{"formula": "Mg2SiTe4", "sg": "I-42m, tetragonal", "xc": "AM05", "relative permittivity εr (electronic contribution, averaged over directions)": 6.347, "orientationally averaged refractive index in the long-wavelength limit": 2.519}
{"formula": "Na", "sg": "P63/mmc", "xc": "DFT-PBEsol", "average volume per atom [Å^3/atom]": 36.3, "measured": "volume = 37.81 Å³/atom (5 K, diffraction)"}